Q: What does PBE give for NiAs-type MoN (space group P63/mmc)?
A: The unit-cell parameter a is 2.855 Å, the lattice parameter c is 5.689 Å, the mass per unit volume is 9.094 g/cm3, the average nearest-neighbor distance is 2.177 Å, the shortest N nearest-neighbour distance is 2.177 Å and the maximum first-shell bond length around nitrogen is 2.177 Å.
Experiment gives MoN (hexagonal) a density of 9.2 g/cm³ (298 K).

Q: What does PBE give for PbTiO2S (space group P4/mmm)?
A: The unit-cell parameter a is 3.966 Å, the lattice parameter c is 4.991 Å, the mass per unit volume is 6.750 g/cm3 and the average nearest-neighbor distance is 2.250 Å.

Q: What does PBEsol give for TaSi₂C₃ (space group P3m1) (uniaxial [0001] strain of +1.5%)?
A: The unit-cell parameter a is 3.149 Å, the lattice parameter c is 8.167 Å, the mass per unit volume is 6.468 g/cm3, the average nearest-neighbor distance is 1.935 Å, the shortest Si nearest-neighbour distance is 1.907 Å and the maximum first-shell bond length around silicon is 1.956 Å.

Task: estimate the PBEsol result for MgSnPbBr₆ (space group P312).
Answer: unit-cell parameter a 7.167 Å, lattice parameter c 6.298 Å, mass per unit volume 4.917 g/cm3, average nearest-neighbor distance 2.760 Å, shortest Pb nearest-neighbour distance 3.005 Å and maximum first-shell bond length around lead 3.005 Å

Task: estimate the PBE+D3(BJ) result for CdMgBr₂I₂ (space group Pmm2).
Answer: unit-cell parameter a 4.225 Å, b 4.234 Å, lattice parameter c 12.02 Å, mass per unit volume 4.248 g/cm3 and average nearest-neighbor distance 2.651 Å

Q: What does PBE+D3(BJ) give for WMoS3Se (space group P3m1) (+1.6% biaxial strain in the (0001) plane)?
A: The unit-cell parameter a is 3.234 Å, the lattice parameter c is 24.38 Å, the mass per unit volume is 6.845 g/cm3, the average nearest-neighbor distance is 2.437 Å, the shortest W nearest-neighbour distance is 2.416 Å and the maximum first-shell bond length around tungsten is 2.535 Å.

Task: estimate the PBE+U result for AgCoVO₄ (space group Pnma).
Answer: unit-cell parameter a 9.544 Å, b 6.788 Å and lattice parameter c 5.366 Å

Q: What does r2SCAN give for ordered ZnS₀.₅Se₀.₅ (space group P-4m2) (+1.5% (001) biaxial strain)?
A: The unit-cell parameter a is 3.963 Å, the lattice parameter c is 5.430 Å, the mass per unit volume is 4.708 g/cm3, the average nearest-neighbor distance is 2.383 Å, the shortest Se nearest-neighbour distance is 2.442 Å and the maximum first-shell bond length around selenium is 2.442 Å.

Q: What does PBEsol give for Ge2ZrTiO6 (space group Pmm2)?
A: The unit-cell parameter a is 3.850 Å, the b is 7.643 Å, the lattice parameter c is 4.421 Å, the mass per unit volume is 4.854 g/cm3, the average nearest-neighbor distance is 1.944 Å and the shortest interatomic distance involving Ti is 1.710 Å.

Q: What does PBEsol give for InBP2 (space group R3m) (at 6 GPa)?
A: The unit-cell parameter a is 3.499 Å, the lattice parameter c is 18.79 Å, the mass per unit volume is 4.690 g/cm3, the average nearest-neighbor distance is 2.084 Å, the shortest B nearest-neighbour distance is 1.914 Å and the maximum first-shell bond length around boron is 2.098 Å.

Task: estimate the PBE+U result for Ca₃ZnCrO₆ (space group R-3c).
Answer: unit-cell parameter a 9.252 Å and lattice parameter c 10.71 Å

Task: estimate the PBE result for Pt₃Bi₂Se₂ (space group I2₁3).
Answer: unit-cell parameter a 8.667 Å, mass per unit volume 11.85 g/cm3 and average nearest-neighbor distance 2.572 Å
In experiments on it, a = 8.493 Å (powder X-ray diffraction).

Task: estimate the LDA result for BaMg₂Bi₂ (space group P-3m1) (uniaxial [0001] strain of +2.4%).
Answer: unit-cell parameter a 4.786 Å, lattice parameter c 8.299 Å, mass per unit volume 6.092 g/cm3, average nearest-neighbor distance 3.043 Å, shortest Bi nearest-neighbour distance 2.921 Å and maximum first-shell bond length around bismuth 2.961 Å
In experiments on unstrained BaMg2Bi2 (Al2CaSi2 type, P-3m1), a = 4.86, c = 8.22 Å (X-ray diffraction) and the density is 5.95 g/cm³ (X-ray density).

Q: What does PBEsol give for Na₃Li₃Cl₄I₂ (space group P2/m)?
A: The unit-cell parameter a is 6.931 Å, the b is 3.996 Å, the lattice parameter c is 9.692 Å, the mass per unit volume is 3.003 g/cm3, the average nearest-neighbor distance is 2.721 Å and the conventional unit cell angle β is 90.39 °.

Q: What does PBE give for Mn₆BP (space group C2)?
A: The unit-cell parameter a is 12.16 Å, the b is 4.303 Å, the lattice parameter c is 8.578 Å and the conventional unit cell angle β is 132.5 °.

Q: What does PBEsol give for GaAl₅N₃P₃ (space group Cm) (+0.5% (001) biaxial strain)?
A: The unit-cell parameter a is 12.61 Å, the b is 3.496 Å, the lattice parameter c is 8.469 Å, the mass per unit volume is 3.155 g/cm3, the average nearest-neighbor distance is 2.058 Å and the shortest P nearest-neighbour distance is 2.239 Å.